With HSE06, we obtain for BeB$_{2}$O$_{4}$ [#9] a theoretical smallest direct gap of 9.85 eV, a density of 3.18 g cm⁻³ and a formation energy with respect to competing phases of 30 meV atom⁻¹.
With the Wannier-Mott model (on r2SCAN's masses and permittivity), we obtain for Li$_{2}$InGaTe$_{4}$ (lithium indium gallium telluride) [#82] a Wannier-Mott exciton binding energy of 0.052 eV and an exciton radius in the hydrogenic Wannier-Mott model of 21.2 Å.
With r²SCAN, we obtain for CsCoS$_{2}$ (cesium cobalt sulfide) [#71] a ferromagnetic stabilization energy relative to the lowest competing magnetic order of -49 meV per magnetic atom.
With r²SCAN, we obtain for Sr$_{3}$Ca$_{5}$Bi$_{4}$ intermetallic [#99] a density of 5.08 g cm⁻³ and a cohesive energy (E$_{coh}$) of 3.06 eV atom⁻¹.
With r²SCAN, we obtain for Ra3SrTh2O8 [Cm] a magnetization M of 0.0 μB/atom.
With r2SCAN+rVV10, we obtain for BaCu2SiSe4 [I222] a magnetization M of 0.0 μB/atom.
With r²SCAN, we obtain for U$_{2}$WC$_{3}$ (uranium tungsten carbide) [#166] a formation energy from the elements of -0.3 eV atom⁻¹.
Calculations on K$_{3}$Sc$_{2}$GaO$_{6}$ (potassium scandium gallium oxide) [#12] with DD-r2SCANH with spin-orbit coupling yield a smallest vertical gap relative to the band gap E$_{g}$, both from DD-r2SCANH of 0.00 eV.
With the study of a defect (r2SCAN, against HSE06's band edges), we obtain for O vacancy in SrBe3O4 [P-62c] a ΔE$_{f}$ of the defect at midgap under optimal growth conditions for its formation of -0.44 eV.
With r2SCAN+U, we obtain for MnFe$_{2}$V$_{3}$O$_{12}$ (manganese iron vanadium oxide) [#9] a highest magnetic moment on any atom of 3.87 μB, a saturation magnetisation μ_0M_s of 0.25 T and a ferromagnetic stabilization energy relative to the lowest competing magnetic order of -66.8 meV per magnetic atom.
With PBE, we obtain for NpOsPt intermetallic [#160] an atomic volume of 18 Å³ per atom.
Calculations on Sr$_{2}$CrOsO$_{6}$ (strontium chromium osmium oxide) [#155] with r2SCAN+U yield a density of 7.12 g cm⁻³ and a formation energy with respect to competing phases of 21 meV atom⁻¹.
With PBEsol, we obtain for Pb2TiVO6 [I4mm] a magnetization M of 0.0 μB/atom.
Calculations on LiLuWO$_{5}$ (lithium lutetium tungsten oxide) [#14] with HSE06 yield a theoretical smallest direct gap of 5.44 eV and a density of 7.53 g cm⁻³.
Calculations on AgCr$_{2}$O$_{4}$(SO$_{4}$)$_{2}$ [#2] with r²SCAN yield a density of 3.26 g cm⁻³, a formation energy with respect to competing phases of 54 meV atom⁻¹, a cohesive energy (E$_{coh}$) of 4.35 eV atom⁻¹ and a density of states at the Fermi energy of 0.08 per eV per atom.
Calculations on Zr$_{2}$TiSi$_{6}$ (zirconium titanium silicide) [#63] with r²SCAN yield a density of 4.63 g cm⁻³, a formation energy with respect to competing phases of 10 meV atom⁻¹, a cohesive energy (E$_{coh}$) of 5.51 eV atom⁻¹ and a density of states at the Fermi energy of 0.23 per eV per atom.
Calculations on CsCl-type TmAu with PBEsol (remark: 4f moments left out) yield a magnetization M of 0.0 μB/atom.
Calculations on MnCu$_{4}$Sn intermetallic [#216] with r²SCAN yield an atomic volume of 14 Å³ per atom.
Calculations on NaNbS$_{2}$ (sodium niobium sulfide) [#194] with r²SCAN yield a magnetization M of 0.0 μB/atom.
Calculations on Rb8Fe2Au7As2 [I4/mmm] with r²SCAN yield a highest magnetic moment on any atom of 2.91 μB, a saturation magnetisation μ_0M_s of 0.00 T, a modulus of the electron spin polarization P(E$_{F}$) of 0.0 % and a ferromagnetic stabilization energy relative to the lowest competing magnetic order of -364 meV per magnetic atom.
Calculations on lithium hexafluoroplatinate(IV) [#136] with r2SCAN+rVV10 yield an atomic volume of 11 Å³ per atom. As measured, it has a volume of 10.93 Å³/atom (150 K, diffraction).
With r2SCAN+D4, we obtain for H$_{2}$Cl$_{2}$O$_{5}$ [#8] a formation energy from the elements of -0.2 eV atom⁻¹.
Calculations on HfTaRh4B4 [P1] with r²SCAN yield a formation energy from the elements of -0.7 eV atom⁻¹.
With r²SCAN, we obtain for Mn2Ta2O9 [P1] a formation energy from the elements of -2.6 eV atom⁻¹.
Calculations on Li$_{3}$AlP$_{2}$ (lithium aluminum phosphide) [#72] with DD-r2SCANH yield a theoretical band gap of 2.9 eV. In experiments on Li3AlP2 (orthorhombic, Cmce), the band gap is 2.75 eV (approximate value).
With r²SCAN, we obtain for Ba$_{2}$LaNbO$_{6}$ (barium lanthanum niobium oxide) [#225] a magnetization M of 0.0 μB/atom.
With r2SCAN+U, we obtain for Ac$_{2}$NiPdO$_{6}$ (actinium nickel palladium oxide) [#148] an atomic volume of 13 Å³ per atom.
Calculations on SrInI$_{3}$ (strontium indium iodide) [#63] with r2SCAN+rVV10 yield a magnetization M of 0.0 μB/atom.
Calculations on cubic ZnIn2S4 [Fd-3m] with HSE06 yield a theoretical band gap of 2.4 eV. As measured, it has a band gap of 2.4 eV (spinel, 80 K, photoluminescence and resonant Raman).
With HSE06, we obtain for BN [F-43m] a theoretical smallest direct gap of 10.59 eV. Measurements on BN (hexagonal (layered), P63/mmc) find a smallest direct gap of 6.42 eV (film, 300 K, photocurrent excitation spectroscopy).
With r²SCAN, we obtain for Mn$_{3}$Sn$_{2}$Sb (manganese tin antimonide) [#63] a magnetization M of 1.7 μB/atom.
With HSE06, we obtain for Ba$_{3}$Tm$_{2}$S$_{6}$ (barium thulium sulfide) [#139] (remark: 4f levels left out) a theoretical band gap of 2.5 eV.